Calculated properties

Crystal, Symmetry, System, experiment, Functional, Remark, Result
TaS2, -, "sheet, +1.5% biaxial strain in its plane", -, PBE, -, lowest optical phonon at the zone centre (negative if imaginary) 209.6 cm⁻¹
RuCoNi2Si8, No. 99, -, -, PET-OMat-S (machine-learned potential), -, elastic constant C44 64.86 GPa
Ge3Si3N8, Pm, -, -, PBEsol, -, hole mass (harmonic mean over directions) 1.216 m_e
ordered In0.5Ga0.5S0.125Se0.875, No. 6, -2.4% uniaxial deformation along [010], -, PBE+D3(BJ), -, computed band gap 0.60 eV
ordered Al0.25In0.75N, No. 221, -, -, SevenNet-l3i5 (machine-learned potential), -, volume 12.1 Å³/atom
ordered SnZr0.5Hf0.5O3, No. 25, at the lattice parameters of Ge2ZrHfO6, -, optB88-vdW, -, mean electron mass 0.32 m_e
Mg2CdO3, No. 71, -1.5% isotropic strain within the (001) plane, -, PBEsol, -, computed smallest direct gap 2.559 eV
Pb5CdTe6, No. 12, -1% uniaxial deformation along [100], -, PBEsol, doubtful: the gap is so narrow that the bands may be inverted, mean electron mass 0.17 m_e
perovskite lanthanum scandate, -, +3% uniaxial deformation along [001], unstrained LaScO3 (Pnma): volume = 13.31 Å³/atom (diffraction), PET-OMat-S (machine-learned potential), -, volume 13.7 Å³/atom
ordered VSnS3.5Se0.5, No. 8, NSP calculation, -, PBE, -, density of states within about 0.4 eV of the Fermi level 0.535 states/eV per atom; energy relative to the ferromagnetic start 34.49 meV per V atom
RuCo4Si10, No. 166, +3% uniaxial deformation along [0001], -, LDA, -, density of states within about 0.4 eV of the Fermi level 0.369 states/eV per atom
ordered SrZr0.5Ti0.5O3, No. 124, +1% isotropic strain within the (001) plane, -, optB88-vdW, -, "energy relative to the unstrained cell 2.201 meV/atom; mean in-plane stress, positive in tension 2.846 GPa"
ordered In0.5Ga0.5N, No. 166, -, -, PBE, -, volume 11.4 Å³/atom
CsSe2O6, No. 227, -, -, r2SCAN+D4, -, energy of formation -0.77 eV/atom
BaCaO2, P4/mmm, -, -, PBE, -, density 4.647 g/cm³; mean distance to the nearest neighbour 2.647 Å; lattice constant a 3.760 Å; lattice constant c 5.293 Å; mean distance from the Ca site to its 6 nearest neighbours 2.655 Å
CdCuW2O8, No. 3, -, -, PBE, -, volume 12.3 Å³/atom
InB2N2P, No. 156, -, -, PET-OMAD-S (machine-learned potential), -, lowest optical phonon at the zone centre (negative if imaginary) 125.3 cm⁻¹
Ti2IrPtSi4, Pm, -, -, LDA, -, lattice constant a 5.049 Å; lattice constant b 3.929 Å; lattice constant c 5.580 Å; density 8.934 g/cm³; mean distance to the nearest neighbour 2.498 Å; β of the conventional cell 91.67 °
cubic perovskite barium titanate, -, -, BaTiO3 (P4mm): formation enthalpy = -1659.8 kJ/mol (298 K), PBE, -, energy of formation -3.09 eV/atom
Pb4Sn2P2O13, No. 44, -, -, SevenNet-l3i5 (machine-learned potential), -, lowest optical phonon at the zone centre (negative if imaginary) -375.5 cm⁻¹
ordered Zr0.5Ti0.5O2, No. 115, -, "ZrTiO4 (orthorhombic alpha-PbO2 type, disordered, Pbcn): formation enthalpy = -2015 kJ/mol (powder, 298 K, oxide-melt solution calorimetry with tabulated oxide enthalpies)", LDA, -, energy of formation -3.51 eV/atom
SnOS, P213, +1% uniaxial strain along [110], -, PBE, -, volume 16.3 Å³/atom
HfW4C5, R-3m, -, -, PET-OMat-S (machine-learned potential), -, energy of formation -0.03 eV/atom
KSbHf2O6, No. 121, -, -, PBEsol, -, volume 13.1 Å³/atom
ordered NaTa0.5Nb0.5P2, No. 12, -, -, PET-OMat-S (machine-learned potential), -, volume 19.5 Å³/atom
Mg3Se2S, Cmc21, +0.5% biaxial strain in the (010) plane, -, PBEsol, -, mean electron mass 0.21 m_e
Ni5AuSn2, No. 38, -, -, PET-OMat-S (machine-learned potential), -, energy of formation -0.11 eV/atom
In2AlAs3, No. 21, -, -, PBEsol, -, hole mass (harmonic mean over directions) 0.068 m_e; energy relative to the I-4m2 order -3.447 meV/atom
Pb2ZrNbO6, P4/mmm, -, -, SevenNet-l3i5 (machine-learned potential), -, lowest optical phonon at the zone centre (negative if imaginary) -105.3 cm⁻¹
ordered Mg0.5Zn0.5O, No. 156, -2.25% isotropic strain within the (0001) plane, -, PET-OMAD-S (machine-learned potential), -, volume 11.6 Å³/atom
ordered EuCd0.4Zn0.6, No. 123, -, -, PBE+U, -, net moment 3.62 μB/atom
manganese(II) oxide, No. 166, -, "a = 3.15, c = 7.592 Å (2 K, neutron powder diffraction); MnO (manganosite, Fm-3m): density = 5.44 g/cm³", PBE, -, density 5.411 g/cm³; mean distance to the nearest neighbour 2.217 Å; lattice constant a 3.183 Å; lattice constant c 7.443 Å; mean distance from the O site to its 6 nearest neighbours 2.217 Å